Benchmark for Cu2ZnGeTe4 (I-42m)

Lattice thermal conductivity at 300 K: expt.: 3.8 W/(m K) (thermal conductivity, 295 K, less the electrons' part, room-temperature lattice conductivity) | calculated: PET-OMat-S+D3(BJ) (machine-learned potential) 7.819 W/(m K); PET-OMat-S (machine-learned potential) 7.424 W/(m K); r2SCAN+rVV10 11 W/(m K); PET-MAD-S 1.6 (machine-learned potential) 11.15 W/(m K); DFT-r2SCAN 10.17 W/(m K); DFT-PBEsol 10.49 W/(m K)
Lattice constant c: expt.: 11.918 Å (powder X-ray diffraction); 11.92 Å (powder); 11.848 Å (reported as stannite, Cu/Zn disorder likely, X-ray diffraction); 11.89 Å (powder X-ray diffraction) | calculated: DFT (LDA) 11.72 Å; DFT-PBEsol 11.86 Å; DFT-r2SCAN 11.98 Å
Density: expt.: 6.067 g/cm³ (stannite, 300 K, X-ray) | calculated: DFT (LDA) 6.285 g/cm³; DFT-HSE06 5.85 g/cm³; HSEsol 6.07 g/cm³; DFT-r2SCAN 5.919 g/cm³; r2SCAN+rVV10 6.01 g/cm³; DFT-PBEsol 6.05 g/cm³